Simulation summary

HSE06@PBE run on GaAl3N4 (P-43m), +2% biaxial strain in the (001) plane finished: calculated min. direct gap = 4.364 eV; vs expt.: GaAl3N4 (alloy, P63mc): band gap 5.2 eV (film, doped, 295 K, photoluminescence)
r2SCAN+D3(BJ) run on hexagonal Mo2SSe3 (P-6m2) finished: calculated min. direct gap = 0.697 eV
EAM (force field) run on FeCo7 (Cmm2), -2% uniaxial strain along [010] finished: atomic volume = 11.1 Å^3/atom
PBE+D3(BJ) run on WMo3S8 (Pmm2), -1.2% biaxial strain in the (010) plane finished: calculated min. direct gap = 1.332 eV
GGA-PBEsol run on B2 NiTi (remark: without LO-TO splitting) finished: top zone-centre optical mode = 214 cm-1
GGA-PBEsol run on Ge2SnN4 (Cc) (remark: doubtful) finished: heat of formation = 0.05 eV per atom
vdW-DF-cx run on orthorhombic Si2TiZr (Cmmm) (remark: doubtful) finished: mean Fermi speed = 3.765 10⁵ m/s
PBE0 run on tiemannite (mercury(II) selenide) finished: calculated band gap = 0.66 eV; vs expt.: band gap 0.0 eV (zero-gap material)
PET-OMat-S (machine-learned potential) run on orthorhombic GePt2Si (Pmc2_1) finished: atomic volume = 16.1 Å^3/atom
PBE+D3(BJ) run on rhombohedral Au4Ge3 (R-3m) finished: D_calc = 12.89 g/cm3, ⟨d_NN⟩ = 2.570 Å, a = 3.151 Å, c lattice constant = 45.20 Å, d_avg (Ge site to first-shell neighbours) = 2.647 Å
LDA run on YBa2Cu3O7 (Pmmm), -3% biaxial strain in the (010) plane finished: electronic density of states near the Fermi level (within about 0.4 eV) = 0.357 states/eV per atom
PET-OMAD-S (machine-learned potential) run on trigonal CdSSeZn (P3m1), (0001) biaxial strain, ε_∥ = -3%, ε_⊥ = 0 finished: strain energy E_s = 17.88 meV atom⁻¹, mean biaxial stress (tension positive) = -4.341 GPa